1. In3P2SBr in No. 31: r²SCAN+rVV10 density-of-states mass of the electrons 0.16 mₑ, electron mass in the lightest direction 0.15 mₑ, electron mass in the heaviest direction 0.20 mₑ, electrons' distance to the next band at their edge 0.53 eV, density-of-states mass of the holes 1.44 mₑ, hole mass in the lightest direction 0.42 mₑ
2. KNa2AlH6 in R3: DFT (PBEsol) net moment 0.0 μB/atom
3. Sn2(SO4)F2 in C2/c: r²SCAN+rVV10 calculated band gap 3.9 eV
4. Ra2IBrF2 in P4mm: r²SCAN, of the electrons alone, at long wavelengths refractive index 1.785, birefringence 0.025
5. aluminum tungsten oxide AlWO4 in No. 12: r2SCAN meta-GGA (remark: without LO-TO splitting) top optical phonon 895 cm-1
6. Cu2TeBr6 in No. 148: r²SCAN+rVV10 density-of-states mass of the electrons 1.82 mₑ, electron mass in the lightest direction 0.61 mₑ, electron mass in the heaviest direction 6.92 mₑ, electrons' distance to the next band at their edge 0.38 eV, density-of-states mass of the holes 13.16 mₑ, hole mass in the lightest direction 3.35 mₑ
7. hexagonal MoTe2: r²SCAN, averaged at 300 K mean hole mass 1.24 mₑ
8. barium iridium boride BaIrB in No. 64: r2SCAN meta-GGA volume 22 Å³/atom
9. TlSnS in P-3m1: r²SCAN+rVV10 volume 33 Å³/atom
10. Ca4Cd3H in I-4m2: phonons alone in PBEsol, at 300 K mean free path of electrons at 300 K 8.4 nm
11. LiGaAl in Cmmm: isotropic Eliashberg theory in PBEsol superconducting temperature by isotropic Eliashberg theory 1.4 K
12. Ra2YSbO6 in No. 225: r²SCAN+rVV10 static permittivity 18
13. GeO2 in R3: HSE06 hybrid DFT calculated least direct gap 5.90 eV; vs experimental value: GeO2 (rutile, P42/mnm): band gap 4.68 eV (10 K, optical absorption)
14. cesium copper cadmium telluride CsCuCdTe2 in No. 119: HSE06 hybrid DFT calculated least direct gap 2.15 eV
15. hafnium copper phosphide HfCu2P2 in No. 164: r2SCAN meta-GGA volume 15 Å³/atom
16. intermetallic YPt2 in No. 63: r2SCAN meta-GGA lowest plasma frequency of any direction 3.93 eV, highest plasma frequency of any direction 5.72 eV, root-mean-square Fermi velocity 6.90 10⁵ m/s, resistivity times mean free path 14.4 10⁻¹⁶ Ω m², resistivity times mean free path, along the best axis 11.8 10⁻¹⁶ Ω m², resistivity times mean free path, along the worst axis 20.5 10⁻¹⁶ Ω m²